ordered Ga0.5Al0.5P [No. 115] by GFN1-xTB (tight binding) -> bulk modulus 69 GPa
CaZnF4 [No. 65] by PET-MAD-S 1.6 (machine-learned potential) -> volume 13.6 Å³/atom; vs experimental value: CaZnF4 (I41/a): volume 13.00 Å³/atom (diffraction)
TaNbO5 [P2/m], N substituting for O (site 2 of 6), 1 in 20 by r²SCAN (remark: doubtful: it includes the strain energy of another functional's geometry) -> substitution energy 4.88 eV
(100)-oriented ordered Cs0.5Rb0.5O surface [No. 44], 6.3-Å-thick slab by PBEsol -> ionization energy 1.99 eV
(010)-oriented ordered Sb2Te2.5Se0.5 surface [No. 8], 8.5-Å-thick slab by PBEsol -> mean distance to the nearest neighbour 2.749 Å, distance between the film's outermost nuclei 8.455 Å, shortest distance between two atoms 2.565 Å
Cs2PdHgI6 [No. 139] by SevenNet-0 (machine-learned potential) -> formation energy -0.93 eV/atom
(0001)-oriented corundum-type vanadium(III) oxide surface [No. 167], 7.2-Å-thick slab by PBE -> surface energy 1.43 J/m2
CuIn2 [No. 12] by PBEsol -> formation energy 0.10 eV/atom
Mg7ZnO8 [P2/m], P substituting for O (site 4 of 4), 1 in 16 by r²SCAN (remark: doubtful) -> substitution energy 10.06 eV
(110)-oriented γ-copper iodide surface [No. 216], 19.0-Å-thick slab by HSEsol -> ionization energy 5.68 eV; vs experimental value: CuI (F-43m): ionisation energy 5.2 eV
MoReSe4 [Cm], sheet, 1 layer by LDA -> density of states within about 0.2 eV of the Fermi level 0.426 states/eV per atom
GdAl2GaO6 [No. 8] by PBEsol -> volume 11.6 Å³/atom